Simulation summary

At the LDA level, As2BIn in P3m1 (at the lattice parameters of InBP2) shows a density of states within about 0.2 eV of the Fermi level of 0.209 states/eV per atom and a mean Fermi velocity of 4.851 10⁵ m/s.
According to LAK, ZrSi2O6 in C222 (at 4.5 GPa) has a theoretical smallest direct gap of 5.430 eV.
At the mBJ level, AsNaSeTe in P3m1 shows a theoretical band gap of 0.82 eV.
At the r2SCAN level, NbO8ScSi2 in I-4m2 shows a density of 4.280 g/cm³, a mean distance to the nearest neighbour of 1.698 Å, a lattice constant a of 6.496 Å, a lattice constant c of 5.921 Å and a mean distance from the Sc site to its 8 nearest neighbours of 2.198 Å.
At the PBE level, Mg2S4SeZn3 in R3m (+1.5% strain applied along the [11-20] axis) shows a mean transverse strain of -0.454 %.
According to PBE+D3(BJ), HfZrSnS6 in P3m1 has a mean electron effective mass of 0.54 m_e.
According to revPBE, Cs2VPbCl6 in Fm-3m (remark: doubtful) has a hole mass (harmonic mean over directions) of 5.438 m_e.
According to GLLB-SC, C4Cs4CuRh in P-3m1 (biaxially strained by +1.5% in the (11-20) plane) has a theoretical band gap of 2.39 eV.
According to PBEsol, MgPb3S2Se2 in Cm has a formation energy of -0.72 eV/atom.
According to PBE, t-O2Zr (shear strain of +3% between the [001] and [100] directions) has a lowest optical phonon at the zone centre (negative if imaginary) of 78.25 cm⁻¹.
According to PBEsol, CrFe2 in Fmmm (biaxially strained by +1% in the (001) plane, cell otherwise fixed) has a mean distance to the nearest neighbour of 2.429 Å, a shortest distance from Cr to its first shell of neighbours of 2.429 Å and a longest distance from Cr to its first shell of neighbours of 2.433 Å.
At the PBEsol level, Al2Ga2PSb3 in Amm2 shows a longest distance from P to its first shell of neighbours of 2.487 Å.
According to PBE, Ni in Fm-3m has an elastic constant C12 of 158.5 GPa, an elastic constant C44 of 131.7 GPa and a largest spin moment on one atom of 0.601 μB. In experiments on Ni (Fm-3m), the C12 is 147.3 GPa (fcc), the C44 is 122 GPa (single crystal, 298 K, zero magnetic field) and the ordered moment is 0.6 μB (fcc, for Ni, 0 K, neutron diffraction).
At the PBEsol level, HfSn3Se8 in P1 shows a density of states within about 0.4 eV of the Fermi level of 0.379 states/eV per atom.
At the PBEsol level, γ-Ba4O9Ta2 in P63/m shows a lowest optical phonon at the zone centre (negative if imaginary) of 37.52 cm⁻¹.
At the MS2 level, alpha-O3W in P4/nmm shows a volume of 14.0 Å³/atom. Experiment gives it a volume of 13.83 Å³/atom (diffraction).